BCo₅Ge₂ [I4/mcm] / r²SCAN / maximum local magnetic moment: 1.51 μB / net magnetization: 0.74 T / Fermi-level spin polarization magnitude: 46 % / energy of the lowest non-ferromagnetic order relative to the ferromagnetic state: 27 meV per magnetic atom
PtIrTe2 [R3m] / r2SCAN+D4 / atomic volume: 23 Å^3/atom
GeMg₄O₆ [R3̄m], temperature: 300, bands: hse06, carriers: electrons, doping: 19 / strained cells' levels (r2SCAN, without spin-orbit coupling) / CBM deformation potential E_def: 4.9 eV
4H-BaRuO3 [P63/mmc] / r²SCAN / maximum local magnetic moment: 0.94 μB / net magnetization: 0.00 T / Fermi-level spin polarization magnitude: 0.00 % / energy of the lowest non-ferromagnetic order relative to the ferromagnetic state: -9 meV per magnetic atom [experiment: BaRuO3 (3C cubic perovskite, Pm-3m): saturation moment per atom 0.16 μB]
LiTaIrAl [F-43m] / HSE / E_f: -0.8 eV per atom
cubic F₂Pb / G0W0 with spin-orbit coupling / computed band gap: 6.7 eV [experiment: band gap 5.0 eV (CaF2 type, approximate)]
Ca₂Si₅Y [Amm2] / r2SCAN+rVV10 / energy width of the hyperbolic regime: 0.00 eV / chroma √(a*² + b*²): 3 / CIELAB lightness: 76 / a* (CIE 1976 L*a*b*): -1 / CIE 1976 colour parameter b*: 2 / plasma energy (minimum over polarisation directions): 2.31 eV
BaO₃Se [R3m] / r²SCAN / hydrostatic piezoelectric coefficient dh: 68.3 pC/N / algebraically smallest principal piezoelectric strain constant under a polar-axis field: -21.8 pC/N / maximum shear piezoelectric coefficient: 104.5 pC/N / maximum thickness-shear electromechanical coupling coefficient k²: 32.4 %
Al₂N₄W (110) surface [I4̄2d] / r²SCAN / E_surf: 1.9 J m-2
Cu₃O₆W [Pa3̄], temperature: 300 / Boltzmann equation in r2SCAN+U (remark: without scattering by spins) / average lattice thermal conductivity at room temperature (r2SCAN+U): 1.84 W m-1 K-1 / smallest principal value of the lattice thermal conductivity tensor at room temperature from the Boltzmann transport equation with r²SCAN+U: 1.84 W m-1 K-1 / κL,max/κL,min at room temperature from the r²SCAN+U phonon BTE: 1.00
Li2SrPbV2O8 [P-4] / r²SCAN / atomic volume: 14 Å^3/atom
Ag₂BInS₄ [I4̄] / HSE / computed band gap: 2.1 eV
As₂NaSn₂ [R3̄m] / vdW-DF3-opt2 / E_f: -0.3 eV per atom
CoFeNi₂ (100) surface [P4/mmm] / r²SCAN / E_surf: 2.6 J m-2
BeMoSi (010) surface [Fdd2] / GGA-PBEsol / E_surf: 2.3 J m-2
C₂F₂₁Hf₆N₄Rb [Cm] / r2SCANh / static k value: 9
MnO₂Zn [Pmn2₁] / a switching path (energies and Berry phases in r2SCAN) / intrinsic ferroelectric switching field Esw: 16.2 MV/cm
Lu₂O₄Sr [Cmcm] / r²SCAN / κL along the highest-κ direction at room temperature (r2SCAN, BTE): 12.42 W m-1 K-1
Na₃Se₄ [P1], gap: HSE06 / r2SCAN+rVV10 with the gap of HSE06, with independent particles / thickness for OD 3 at 193 nm: 94 nm / index of refraction of the film at 193 nm: 2.19 / imaginary refractive index k of the film at 193 nm: 1.12
AuB₂CuSe₄ [I4̄] / r²SCAN / rigidity modulus: 32 GPa / E-modulus: 86 GPa
In₃S₄ [Fd3̄m], compare: mixture / PBEsol against the same mixture relaxed again / PBEsol energy relative to the mixture of competing phases: 45 meV atom⁻¹
B₂CaGe₂O₁₂Zr₂ [R3̄] / r²SCAN / rigidity modulus: 78 GPa / E-modulus: 202 GPa
Sc2NS [Fd-3m] / r²SCAN / atomic volume: 14 Å^3/atom
C40 TaSi2 [P6222], (0001) surface / r2SCAN+rVV10 / vacuum work function: 4.3 eV [experiment: TaSi2 (P6222): work function 4.71 eV (298 K)]